Calculations on CdZn₂S₃ (cadmium zinc sulfide) (No. 156) (-1.5% uniaxial strain parallel to [112̄0]) with DFT-PBE yield a theoretical lowest direct band-gap energy E_dir of 1.328 eV.

With DFT-HSE06, we obtain for macedonite (PbTiO₃) a theoretical lowest direct band-gap energy E_dir of 4.006 eV.

Calculations on NiAs-type MnSe with DFT-r2SCAN yield a theoretical lowest direct band-gap energy E_dir of 1.634 eV. When MnSe (F-43m) is measured, the band gap is 3.4 eV (film).

With HSE06@PBE, we obtain for a freestanding sheet of CdBiO₂Cl a theoretical lowest direct band-gap energy E_dir of 4.418 eV.